We ran PBE+D3(BJ) on AsF₅ (arsenic(V) fluoride) (I4/m, tetragonal) (at p = 1.5 GPa) and found that its average volume per atom is 12.5 Å³ per atom. Measurements on AsF5 (P63/mmc) at ambient pressure find a volume of 15.42 Å³/atom (diffraction).
We ran DFT (PBEsol) on Ni₅Ge₃ (C2/c, monoclinic) (biaxial ε_∥ = -2%, (100) plane) and found that its lattice parameter a is 10.80 Å, its lattice constant b is 6.525 Å, its lattice parameter c is 6.162 Å, its ρ is 9.016 g/cm3, its mean distance to the closest neighbouring atom is 2.338 Å and its shortest Ge–X distance (X in the first shell) is 2.300 Å.
We ran DFT (PBE) on SnPSe₃ (P2₁/c, monoclinic) and found that its lattice parameter a is 6.954 Å, its lattice constant b is 7.856 Å, its lattice parameter c is 12.03 Å, its ρ is 4.723 g/cm3, its mean distance to the closest neighbouring atom is 2.355 Å and its β angle of the conventional unit cell is 124.2 degrees. As measured, it has a = 6.81, b = 7.679, c = 11.706 Å (diffraction structure determination, on the paper's own axes) and a density of 5.056 g/cm³ (single crystal, calculated from X-ray cell).
When LaAgPb₅ (P4/mmm, tetragonal) (biaxial ε_∥ = +0.75%, (001) plane) is calculated with DFT (r2SCAN), the density of states N(E) averaged over approximately E_F ± 0.2 eV is 0.419 states/eV per atom.
We ran r2SCAN+rVV10 on Hf₂NbN₃ (P3̄m1, trigonal) (+4.5% uniaxial deformation along [0001], cell otherwise fixed) and found that its density of states N(E) averaged over approximately E_F ± 0.2 eV is 0.327 states/eV per atom.
We ran DFT (r2SCAN) on K2Na3F5 (I4/mmm) and found that its static dielectric constant is 10.6.
When CaGe₂ (calcium digermanide) (P6/mmm, hexagonal) is calculated with DFT (PBE), the density of states N(E) averaged over approximately E_F ± 0.2 eV is 0.382 states/eV per atom and the ⟨v_F⟩ is 7.884 10⁵ m/s.
When Sb8Te3Se9 (Pm) (-1% uniaxial strain along [010]) is calculated with PBE+D3(BJ), the strain energy is 0.551 meV/atom and the stress along the uniaxial loading direction (positive for tension) is -0.626 GPa.
We ran DFT (PBEsol) on ScB4N5 (R3m) and found that its directionally averaged hole effective mass (harmonic mean) is 0.749 m0.
We ran DFT (PBEsol) on HfTa₃C₄ (Pm3̄m, cubic) and found that its density of states N(E) averaged over approximately E_F ± 0.2 eV is 0.286 states/eV per atom.
When Ba2FeNbO6 (P4/mmm) (P4/mmm order with 33% unlike pairs) is calculated with revTPSS (remark: not the ground state), the density of states N(E) averaged over approximately E_F ± 0.4 eV is 0.196 states/eV per atom, the spin polarization near E_F is -40.78 % and the largest local magnetic moment (spin contribution) is 3.663 μB.
We ran RPBE on K₂CuBiBr₆ (Fm3̄m, cubic) (at p = 4 GPa) and found that its frequency of the lowest Γ-point optical mode (negative values denote imaginary frequencies) is -53.16 cm⁻¹.
We ran SevenNet-l3i5 (machine-learned potential) on Ta₂Nb₂CN₃ (P6̄m2, hexagonal) and found that its Hill shear modulus is 119.7 GPa, its aggregate Young's modulus Y (VRH) is 319.6 GPa, its C11 is 452.0 GPa, its C12 is 213.2 GPa, its C13 is 277.6 GPa and its C33 is 477.4 GPa.
We ran DFT (PBEsol) on In₂CrO₆ (P3̄1m, trigonal) (uniaxial [0001] strain of -3%) and found that its mean transverse strain ε_trans is 0.877 %.
We ran DFT (r2SCAN) on AlBNAs (Pmm2) (remark: doubtful: it includes the strain energy of another functional's geometry) and found that its formation energy per atom is -0.29 eV per atom.
We ran DFT (r2SCAN) on cubic Ba₂BiSbO₆ (biaxial ε_∥ = -1.2%, (001) plane) and found that its ρ is 7.502 g/cm3, its mean distance to the closest neighbouring atom is 2.214 Å, its shortest O–X distance (X in the first shell) is 1.974 Å, its longest O–neighbour distance in the first coordination sphere is 2.002 Å and its strain perpendicular to the (001) plane is 0.679 %.